DFT results

InBr3 (C2/m, No. 12) was studied in rev-vdW-DF2, where its volume equals 31.6 Å³/atom. When it is measured, the volume is 30.33 Å³/atom (diffraction).
Hf2ZrRu3Co3Al3 (Imm2, No. 44) was studied in GGA-PBEsol, where its volume equals 14.2 Å³/atom.
Within PET-OMat-S (machine-learned potential), Nb4Pd3PtGe4 (Pm) is found to have a volume of 16.2 Å³/atom.
Within r²SCAN, MgSc2In (Pmmm, No. 47) is found to have a volume of 22.7 Å³/atom.
Within r²SCAN, Ca2N2I (C2/c) is found to have a volume of 20.1 Å³/atom.
Cu6AlAg (Cmmm, No. 65) was studied in r²SCAN, where its volume equals 12.6 Å³/atom.
Y5PtSe4 (I4/mmm, No. 139) was studied in PET-OMat-S (machine-learned potential), where its volume equals 24.3 Å³/atom.
Within GGA-PBEsol, VMn2Zn (P4/mmm, No. 123) (remark: doubtful) is found to have a volume of 12.0 Å³/atom.
Within PET-MAD-S 1.6 (machine-learned potential), Pt2Pd3Cu (P4/mmm, No. 123) is found to have a volume of 14.5 Å³/atom.
FrPbSb (C2/m) was studied in PET-MAD-S 1.6 (machine-learned potential), where its volume equals 45.7 Å³/atom.
Within GGA-PBEsol, Ta4SnC2P (P-6m2, No. 187) is found to have a volume of 14.3 Å³/atom.
Within DFT-LDA, HgZn2S3 (P3m1, No. 156) is found to have a volume of 20.8 Å³/atom.